## Ba2BiNbO6 in R3, no. 146
HSE06 results
calculated widest gap near the Fermi level: 4.010 eV
calculated gap between filled and empty levels: 4.010 eV
measured: Ba2BiNbO6 (double perovskite, R-3): band gap = 2.8 eV (film, 300 K, UV-vis-NIR absorption)

## Ge2N2O in Cmc2_1, no. 36, gold-for-germanium substitution, 1-in-12 replacement
HSE06 results
calculated widest gap near the Fermi level: 1.576 eV
calculated gap between filled and empty levels: 1.562 eV
net spin moment of the cell: 1 μB
largest spin moment on one atom: 0.367 μB

## pyrochlore indium digermanate, arsenic-for-oxygen substitution (4-fold site), 1-in-28 replacement
HSE06 results
remark: doubtful: the cell isn't fully relaxed
calculated widest gap near the Fermi level: 1.336 eV
calculated gap between filled and empty levels: 1.336 eV
net spin moment of the cell: 1 μB
largest spin moment on one atom: 0.298 μB
measured: undoped In2Ge2O7 (C2/m): band gap = 4.43 eV

## Ba3Mn2WO9 in P-3m1, no. 164, magnesium-for-manganese substitution, 1-in-4 replacement
HSE06 results
calculated widest gap near the Fermi level: 0.623 eV
calculated gap between filled and empty levels: 0.623 eV
net spin moment of the cell: 11 μB
largest spin moment on one atom: 3.961 μB

## molybdenum trichloride oxide in C2, no. 5
r2SCAN results
calculated widest gap near the Fermi level: 1.038 eV
calculated gap between filled and empty levels: 0.705 eV

## ScAlNb2O8 in Cm, no. 8
revPBE0 results
calculated widest gap near the Fermi level: 5.634 eV
calculated gap between filled and empty levels: 5.634 eV

## rutile GeO2 in P42/mnm
DD-PBE0 results
calculated widest gap near the Fermi level: 4.472 eV
calculated gap between filled and empty levels: 4.472 eV
measured: band gap = 4.68 eV (rutile, 10 K, optical absorption)

## BaSrHgSn in F-43m, no. 216, neutral mercury monovacancy, cell size N_atoms = 32
HSE06 results
calculated widest gap near the Fermi level: 0.543 eV
calculated gap between filled and empty levels: 0.543 eV

## 8H-carborundum in P6_3mc, no. 186, manganese-for-silicon substitution (site 2 of 4), with 3.12% manganese
MN15-L results
remark: doubtful
calculated widest gap near the Fermi level: 0.349 eV
measured: undoped SiC (8H, P63mc): band gap = 2.86 eV (indirect, exciton gap)

## CdZnSeTe in Pmm2, no. 25
r2SCAN results
calculated widest gap near the Fermi level: 1.010 eV
calculated gap between filled and empty levels: 1.010 eV

## SrBiVO5 in P-1, no. 2, neutral oxygen monovacancy (site 4 of 5), cell size N_atoms = 32
DD-PBE0 results
calculated widest gap near the Fermi level: 3.786 eV
calculated gap between filled and empty levels: 3.786 eV

## VB2F8 in C2/m, no. 12, neutral boron monovacancy, cell size N_atoms = 33
HSE06+D3(BJ) results
remark: doubtful
calculated widest gap near the Fermi level: 2.438 eV

## CsPO2H2 in Pnma, no. 62
DD-r²SCANH results
calculated widest gap near the Fermi level: 9.323 eV
calculated gap between filled and empty levels: 9.323 eV

## beta-germanium(IV) nitride in P6_3/m, no. 176, manganese-for-germanium substitution, 1-in-18 replacement
LDA results
remark: doubtful
calculated widest gap near the Fermi level: 0.375 eV

## yttrium zirconate in C2/m, no. 12
r2SCAN results
calculated widest gap near the Fermi level: 4.960 eV
calculated gap between filled and empty levels: 4.960 eV

## Cd5Zn3S7Te in Cm, no. 8
SOGGA11-X results
calculated widest gap near the Fermi level: 3.751 eV
calculated gap between filled and empty levels: 3.751 eV

## Cs3CdCl5 in I4/mcm, no. 140
r2SCAN results
calculated widest gap near the Fermi level: 4.160 eV
calculated gap between filled and empty levels: 4.160 eV

## Sr3VSi2O8 in P-3m1, no. 164
HSE06 results
calculated widest gap near the Fermi level: 3.372 eV
calculated gap between filled and empty levels: 3.372 eV
largest spin moment on one atom: 2.385 μB

## chalcopyrite copper aluminum telluride, nickel-for-aluminum substitution, with 10% nickel
r2SCAN results
remark: doubtful: the moment doesn't fit the electron count, so bands are partly filled on this k-mesh
calculated widest gap near the Fermi level: 1.336 eV
calculated gap between filled and empty levels: 0.000 eV
measured: undoped CuAlTe2 (I-42d): band gap = 2.06 eV

## K2PdF3Cl in Amm2, no. 38, neutral chlorine monovacancy, cell size N_atoms = 28
DD-r²SCANH results
remark: doubtful
calculated widest gap near the Fermi level: 5.275 eV

## Pt3TeS4Se, neutral sulfur monovacancy (site 2 of 2) in a sheet, cell size N_atoms = 36
HISS results
calculated widest gap near the Fermi level: 1.507 eV
calculated gap between filled and empty levels: 1.507 eV

## CdGa2SiO6 in P-3m1, no. 164, neutral cadmium-on-gallium antisite defect, cell size N_atoms = 40
HSE06 results
remark: doubtful: a hybrid seldom loses a moment, so this one has probably kept a false state from its start
calculated widest gap near the Fermi level: 2.068 eV
calculated gap between filled and empty levels: 0.000 eV
net spin moment of the cell: 0.000 μB
largest spin moment on one atom: 0.195 μB

## delafossite LaCuO2 in R-3m, no. 166
MGGAC results
calculated widest gap near the Fermi level: 2.707 eV
calculated gap between filled and empty levels: 2.707 eV

## K2Ag2ZrTe4 in C222, no. 21
PBEsol results
calculated widest gap near the Fermi level: 1.145 eV
calculated gap between filled and empty levels: 1.145 eV

## Sn3Ge6Si14P in P1, no. 1, short dopant–dopant distance
HSE06 results
calculated widest gap near the Fermi level: 0.366 eV
calculated gap between filled and empty levels: 0.366 eV

## KNaGdTaO5 in P4/nmm, Se substituting for O (6-fold site), 1 in 20
vdW-DF2 results
calculated widest gap near the Fermi level: 2.737 eV
calculated gap between filled and empty levels: 2.737 eV

## double perovskite Ba2MgUO6, potassium-for-barium substitution, 1-in-8 replacement
r²SCAN+D4 results
calculated widest gap near the Fermi level: 2.334 eV
calculated gap between filled and empty levels: 0.000 eV

## SiSSe in C2/m, no. 12
HSE06+D3(BJ) results
calculated widest gap near the Fermi level: 3.208 eV
calculated gap between filled and empty levels: 3.208 eV

## 2H-CuAlO2 in P63/mmc, Na substituting for Cu, 5.56% Na
DD-RSH-CAM results
calculated widest gap near the Fermi level: 4.320 eV
calculated gap between filled and empty levels: 4.320 eV

## ordered Si0.5Ge0.5 in Cm, no. 8, phosphorus-for-silicon substitution (next to 3 Ge and 1 Si), 1-in-18 replacement
PBEsol results
calculated widest gap near the Fermi level: 0.345 eV
calculated gap between filled and empty levels: 0.000 eV
measured: Si0.5Ge0.5 (alloy, amorphous): optical gap = 1.43 eV (film, hydrogenated a-Si,Ge:H, about 50 at.% Ge, magnetron sputtered, Tauc plot)

## beta-vanadia, nickel-for-vanadium substitution (4-fold site), 1-in-8 replacement
r²SCAN0 results
calculated widest gap near the Fermi level: 2.957 eV
calculated gap between filled and empty levels: 2.957 eV
net spin moment of the cell: 1 μB
largest spin moment on one atom: 0.846 μB
measured: undoped V2O5 (Pmmn): band gap = 2.23 eV

## TiPdGe in F-43m, no. 216, neutral germanium-on-titanium antisite defect, cell size N_atoms = 24
HSE06 results
calculated widest gap near the Fermi level: 0.369 eV
calculated gap between filled and empty levels: 0.031 eV